We ran PBEsol on the lanthanum tantalum oxide LaTaO4 (P-4m2) (at 4.5 GPa) and found that its m_e* is 0.79 m0.
When In5Al3N8 (C2/m) (C2/m order with 50% unlike pairs) is calculated with HSE06@PBE, the calculated direct band gap is 2.344 eV.
When Ti2MoFe intermetallic (P2/m) (+2% uniaxial strain along [001]) is calculated with PBE, the DOS within ~0.2 eV of E_F is 1.135 states/eV per atom, the average band velocity magnitude at E_F is 3.091 10⁵ m/s, the spin polarization around the Fermi energy is -1.57 %, the highest spin moment of any atom is 1.085 μB, the elastic strain energy is 2.212 meV atom⁻¹ and the applied uniaxial stress (σ > 0 for tension) is 2.503 GPa.
We ran HSE06@PBE on tetragonal BaO2 (I4/mmm) (+1% biaxial strain in the (110) plane) and found that its calculated E_gap is 4.0 eV.
When Al3AsSb2 (P3m1) is calculated with r2SCAN+D3(BJ)-ATM, the elastic stiffness constant C13 is 29.74 GPa, the elastic stiffness constant C33 is 134.9 GPa, the elastic stiffness constant C44 is 28.07 GPa, the Poisson's ratio (Voigt–Reuss–Hill average) is 0.264, the empirically estimated Vickers hardness is 5.263 GPa and the longitudinal wave velocity of the polycrystalline aggregate is 5.143 km s⁻¹.
We ran PBE on ordered Cd0.4Zn0.6S (R3m) (+1.2% biaxial strain in the (0001) plane) and found that its directionally averaged hole effective mass (harmonic mean) is 0.383 m0, its elastic strain energy is 2.241 meV atom⁻¹ and its mean in-plane stress (negative in compression) is 1.296 GPa.
We ran LDA on ordered Si0.5Ge0.5 (Ama2) (+1.6% uniaxial strain along [100]) and found that its lowest zone-center optical phonon frequency (negative if imaginary) is 66.72 cm⁻¹.
We ran r2SCAN on NiAs-type BaO (-1% biaxial strain in the (0001) plane) (remark: without LO-TO splitting) and found that its highest phonon wavenumber at q = 0 (without LO–TO splitting) is 439 cm⁻¹. Experimentally, unstrained BaO (Fm-3m) has a highest zone-centre phonon of 146 cm⁻¹ (infrared TO mode).
When RhNi2Cu intermetallic (Cmmm) is calculated with rSCAN, the calculated E_gap is 0.0 eV.
We ran PBEsol on NaPPdSe4 (I4/mcm) (-1.5% biaxial strain in the (100) plane) and found that its directionally averaged hole effective mass (harmonic mean) is 1.048 m0, its elastic strain energy is 2.588 meV atom⁻¹ and its mean in-plane stress (negative in compression) is -0.995 GPa.
When MnFePt2 intermetallic (P4/mmm) (on the lattice of MnFeNi2) is calculated with SCAN, the DOS within ~0.2 eV of E_F is 0.607 states/eV per atom, the average band velocity magnitude at E_F is 5.022 10⁵ m/s, the spin polarization around the Fermi energy is 0.20 % and the highest spin moment of any atom is 3.582 μB.
We ran PBE+D3(BJ) on As3Al2B3N8 (Pmm2) and found that its DOS within ~0.4 eV of E_F is 0.254 states/eV per atom.